We ran DFT-r2SCAN on Zr4Ti4CuAg3 (space group Cm) (+1.5% biaxial strain in the (010) plane) and found that its lattice parameter a is 8.973 angstrom, its cell parameter along the b axis is 8.680 angstrom, its c-axis lattice parameter is 6.255 angstrom, its density is 6.888 g/cm³, its average nearest-neighbor distance is 2.814 angstrom and its d_min(Zr–first shell) is 2.934 angstrom. When orthorhombic TaTi₃C₃ (space group Cmcm, No. 63) is calculated with DFT-r2SCAN, the lattice parameter a is 8.712 angstrom, the cell parameter along the b axis is 8.630 angstrom, the c-axis lattice parameter is 4.327 angstrom, the density is 7.363 g/cm³, the average nearest-neighbor distance is 2.117 angstrom and the d_min(Ta–first shell) is 2.161 angstrom. When tetragonal Zn₂Ag₅Cd (space group I4/mmm, No. 139) is calculated with DFT-r2SCAN, the density is 9.600 g/cm³, the average nearest-neighbor distance is 2.803 angstrom, the lattice parameter a is 6.574 angstrom, the c-axis lattice parameter is 6.264 angstrom and the average distance from the Cd site to its 14 nearest neighbors is 2.988 angstrom. When rhombohedral Al₂Hf₂C (space group R3̄m, No. 166) is calculated with DFT-PBEsol, the density is 8.080 g/cm³, the average nearest-neighbor distance is 2.376 angstrom, the lattice parameter a is 3.211 angstrom, the c-axis lattice parameter is 29.20 angstrom and the average distance from the Al site to its 10 nearest neighbors is 3.077 angstrom. When tetragonal Al₅AgCu₄ (space group P4/mmm, No. 123) ([110] axis strained uniaxially by -1.2%) is calculated with r2SCAN+SOC, the density of electronic states g(E) within roughly 0.2 eV on either side of the Fermi level is 0.305 states/eV per atom. When tetragonal Co₂MnTa (space group P4/mmm, No. 123) (120° spiral magnetic order) is calculated with DFT (LDA) (remark: doubtful), the largest atomic spin magnetic moment is 1.053 Bohr magnetons and the ΔE vs. the calculation with initially parallel spins is 25.37 meV per Mn atom. We ran MS2 on cubic H₈N₂ClF (space group F4̄3m, No. 216) (pressure: 2.5 GPa) and found that its harmonic mean of the directional hole effective masses is 1.887 m0. We ran MACE-MPA-0 (machine-learned potential) on orthorhombic CrNb₁₅ (space group Cmmm, No. 65) (remark: without LO-TO splitting) and found that its highest-frequency Γ mode without LO–TO splitting is 219 1/cm. We ran PBEsol+SOC on tetragonal Ga₃Zn₄AgY₂ (space group P4̄m2, No. 115) and found that its computed energy band gap is 0.00 eV. When orthorhombic Cr₂B (space group Fddd, No. 70) (ε_biax = +3.6% in the (001) plane) is calculated with DFT-r2SCAN, the atomic volume is 9.7 Å3/atom. Experimentally, unstrained Cr2B (I4/mcm) has a volume of 9.67 Å³/atom (diffraction). We ran BEEF-vdW on Ba3GaAlSn2 (space group Imm2) and found that its atomic volume is 36.3 Å3/atom. When hexagonal Ni₃Mo (space group P6₃/mmc, No. 194) is calculated with GAM, the atomic volume is 11.9 Å3/atom. Experiment gives Ni3Mo (Pmmn) a volume of 11.90 Å³/atom (diffraction).